compound, space group, theory, remark, result, experiment
Gd₄MgMnCr₂O₁₂, P1̄, r2SCAN+U, the magnetic order is undecided, highest magnetic moment on any atom 6.84 μ_B; magnetization 1.30 T; magnetic energy difference ΔE = E_other − EFM (lowest-energy other order) -9.6 meV per magnetic atom, -
CaV4CoInSi, Pmma, r2SCAN, the magnetic order is undecided, highest magnetic moment on any atom 1.26 μ_B; magnetization 0.03 T; absolute value of the spin polarization at EF 10 %; magnetic energy difference ΔE = E_other − EFM (lowest-energy other order) -4 meV per magnetic atom, -
Fe₈Ti₃O₁₈, C2/m, r2SCAN+U, -, highest magnetic moment on any atom 3.93 μ_B; magnetization 0.00 T; magnetic energy difference ΔE = E_other − EFM (lowest-energy other order) -217 meV per magnetic atom, -
ScNbF₇, P2₁, r2SCAN+rVV10, -, highest magnetic moment on any atom 0.50 μ_B; magnetization 0.00 T; magnetic energy difference ΔE = E_other − EFM (lowest-energy other order) -7 meV per magnetic atom, -
Sm₅Co₇BH₉, P4/nmm, revTPSS, 4f moments left out; the magnetic order is undecided, highest magnetic moment on any atom 1.85 μ_B; magnetization 0.45 T; absolute value of the spin polarization at EF 39 %, -
La₃TiO₆, Cmc2₁, HSE06, -, highest magnetic moment on any atom 0.63 μ_B; magnetization 0.07 T, -
MnP, P6₃/mmc, r2SCAN, -, highest magnetic moment on any atom 3.02 μ_B; magnetization 0.00 T; absolute value of the spin polarization at EF 0.00 %; magnetic energy difference ΔE = E_other − EFM (lowest-energy other order) -37 meV per magnetic atom, "MnP (MnP type, Pnma): saturation moment per atom = 0.65 μB (saturation magnetisation); MnP (Pnma): ordered moment = 1.29 μB (for Mn)"
Co₂Pt₈Be₇Ga₃, P4/mmm, r2SCAN, the magnetic order is undecided, highest magnetic moment on any atom 0.27 μ_B; magnetization 0.00 T; absolute value of the spin polarization at EF 0.00 %; magnetic energy difference ΔE = E_other − EFM (lowest-energy other order) -2 meV per magnetic atom, -
Cu₂FeGaTe₄, P4̄m2, r2SCAN+rVV10, -, highest magnetic moment on any atom 3.40 μ_B; magnetization 0.00 T; magnetic energy difference ΔE = E_other − EFM (lowest-energy other order) -310 meV per magnetic atom, -
AgCuFeCrO₄, P2/m, r2SCAN+U, the magnetic order is undecided, highest magnetic moment on any atom 3.94 μ_B; magnetization 0.25 T; magnetic energy difference ΔE = E_other − EFM (lowest-energy other order) -20 meV per magnetic atom, -
HfTaMoSe₆, P1̄, r2SCAN+rVV10, -, highest magnetic moment on any atom 0.81 μ_B; magnetization 0.00 T; magnetic energy difference ΔE = E_other − EFM (lowest-energy other order) -36 meV per magnetic atom, -
Fe5Si3, P63/mcm, r2SCAN, -, highest magnetic moment on any atom 2.46 μ_B; magnetization 0.00 T; absolute value of the spin polarization at EF 0.00 %; magnetic energy difference ΔE = E_other − EFM (lowest-energy other order) -11 meV per magnetic atom, "ordered moment = 1.05 μB (D8_8 (Mn5Si3 type), for Fe, 0 K, 4d site), saturation magnetisation = 0.75 T"
antiperovskite Mn3SnN, Pm-3m, r2SCAN, the magnetic order is undecided, highest magnetic moment on any atom 3.17 μ_B; magnetization 0.00 T; absolute value of the spin polarization at EF 0.00 %; magnetic energy difference ΔE = E_other − EFM (lowest-energy other order) -194.9 meV per magnetic atom, "ordered moment = 2.5 μB (powder, for Mn, 250 K, neutron diffraction), saturation moment per atom = 0.396 μB (perovskite, ferromagnetic, per Mn atom)"
LuCo, Pm3̄m, r2SCAN, -, highest magnetic moment on any atom 1.32 μ_B; magnetization 0.00 T; absolute value of the spin polarization at EF 0.00 %; magnetic energy difference ΔE = E_other − EFM (lowest-energy other order) -50 meV per magnetic atom, -
Sr₆Ge, C2/m, r2SCAN, the magnetic order is undecided, highest magnetic moment on any atom 0.06 μ_B; magnetization 0.01 T; absolute value of the spin polarization at EF 10 %, -
Ba₃Mn₂As₂Te₂, I4/mmm, HSE06, -, highest magnetic moment on any atom 4.25 μ_B; magnetization 0.00 T; magnetic energy difference ΔE = E_other − EFM (lowest-energy other order) -316 meV per magnetic atom, -